First-principles data

## orthorhombic ZnTiN2(010) (space group Pna21, orthorhombic), 13.0 Å slab
HSE06 results
ionization potential: 5.11 eV

## VRh (space group P4/mmm), (110) surface, 21.0 Å film
vdW-DF results
electronic density of states near the Fermi level (within about 0.2 eV): 1.135 states/eV per atom

## Mg2GeO4 (space group Imma), Bi substituting for Ge, 25% Bi
AK13 results
remark: doubtful
theoretical maximum bandgap in the neighbourhood of the Fermi energy: 2.392 eV
observed: Mg2GeO4 (spinel, Fd-3m): optical gap 5.1 eV (film, spectroscopic ellipsometry)

## monoclinic BaTiO3 (space group C2/c, monoclinic)
r2SCAN+D3(BJ)-ATM results
V/N: 17.6 Å³/atom
observed: BaTiO3 (R3m): volume 12.84 Å³/atom (diffraction)

## orthorhombic Sc2SiGeO7 (space group Imma, orthorhombic)
r²SCAN results
lowest photon energy hν with α ≥ 10 μm⁻¹: 5.156 eV
reflectance at 589 nm: 12.49 %
index of refraction n for 589 nm light: 2.093
589 nm extinction coefficient: 0.000
index of refraction n for 193 nm light: 2.458
193 nm extinction coefficient: 1.006

## tetragonal BaSc2Pt2 (space group I4/mmm, tetragonal), titanium incorporated on the scandium sublattice, 1/10 substitution
r²SCAN results
length of lattice vector a: 4.542 angstrom
lattice parameter c: 11.70 angstrom
average bond length at the dopant site (4 nearest neighbors): 2.619 angstrom
per-atom volume change ΔV/V_0: -1.093 %

## monoclinic Mg2GaAl2(001) (space group P2/m, monoclinic), 6.9 Å slab
r²SCAN results
electronic density of states near the Fermi level (within about 0.2 eV): 0.373 states/eV per atom

## Fe4Al3 (space group I4/mmm)
r²SCAN results
theoretical energy band gap: 0.00 eV

## orthorhombic CrPdAs(010) (space group Pnma, orthorhombic), 7.5 Å slab
mBEEF results
total magnetic moment per atom: 1.14 Bohr magnetons per atom

## monoclinic Y3Sc5N8 (space group Cm, monoclinic), arsenic incorporated on the nitrogen sublattice (site 4 of 8), 1/16 substitution
CAM-B3LYP results
theoretical maximum bandgap in the neighbourhood of the Fermi energy: 3.371 eV
theoretical energy gap between occupied and unoccupied states: 3.371 eV

## monoclinic Hf2CoNiSi4 (space group Pm, monoclinic)
HSE06 results
theoretical energy band gap: 0.00 eV

## tetragonal RhNiP(100) (space group P4/nmm, tetragonal), 3.5 Å slab
PBEsol results
vacuum work function: 4.78 eV

## MgPd14Sb (space group P4/mmm)
PBEsol results
electronic density of states near the Fermi level (within about 0.4 eV): 1.148 states/eV per atom

## SnSiGe2 (space group P3m1), neutral Ge vacancy (next to 1 Si and 3 Sn), 32-atom cell
PBEsol+D3(BJ) results
electronic density of states near the Fermi level (within about 0.4 eV): 0.234 states/eV per atom

## tetragonal Cu2MnSiS4(100) (space group I-42m, tetragonal), 7.9 Å slab
HISS results
ionization potential: 7.00 eV

## Sc2In3AlN6 (space group P2/m)
HSE06 results
theoretical maximum bandgap in the neighbourhood of the Fermi energy: 2.055 eV
theoretical energy gap between occupied and unoccupied states: 2.055 eV

## trigonal CsHgBiF6(11-20) (space group P312, trigonal), 6.2 Å slab
LDA results
electron affinity χ: 2.87 eV

## tetragonal TiMo2Al2 (space group P4/mbm, tetragonal)
LDA results
electronic density of states near the Fermi level (within about 0.2 eV): 0.396 states/eV per atom

## rhombohedral ordered Zr0.75Ti0.25Te2 (space group R-3m, rhombohedral), atomically thin sheet, 1 ML
HSE12s results
vacuum work function: 4.95 eV

## tetragonal Nb2VAu(110) (space group P4/mmm, tetragonal), 9.1 Å slab
r²SCAN results
surface energy per unit area: 1.94 J/m2

## orthorhombic Y2FeIrGa4 (space group Amm2, orthorhombic), neutral iron-on-gallium antisite defect (next to 1 Fe, 1 Ga and 2 Ir), 32-site supercell
r²SCAN results
remark: not the ground state
electronic density of states near the Fermi level (within about 0.4 eV): 0.522 states/eV per atom
electron spin polarization in an energy window around E_F: -14.44 %
total magnetization of the cell: 13.59 Bohr magnetons
highest spin moment of any atom: 3.106 Bohr magnetons

## Tl2PdFBr3 (space group Amm2), S substituting for Br (site 1 of 2), 1 in 12
HSE06 results
remark: doubtful: the run may have ended in a false, metastable or unconverged electronic or spin state
theoretical maximum bandgap in the neighbourhood of the Fermi energy: 1.008 eV
theoretical energy gap between occupied and unoccupied states: 0.000 eV
highest spin moment of any atom: 0.414 Bohr magnetons

## tetragonal ordered Mg0.5Cd0.5Se (space group P-4m2, tetragonal), antimony incorporated on the selenium sublattice, 1/16 substitution
r²SCAN results
length of lattice vector a: 4.332 angstrom
lattice parameter c: 5.957 angstrom
average bond length at the dopant site (4 nearest neighbors): 2.785 angstrom
per-atom volume change ΔV/V_0: 1.536 %

## trigonal ordered In0.25Ga0.25Al0.5N (space group P3m1, trigonal), carbon incorporated on the nitrogen sublattice (site 7 of 8), 1/24 substitution
BLYP results
remark: doubtful: the moment doesn't fit the electron count, so bands are partly filled on this k-mesh
total magnetization of the cell: 0.750 Bohr magnetons
highest spin moment of any atom: 0.203 Bohr magnetons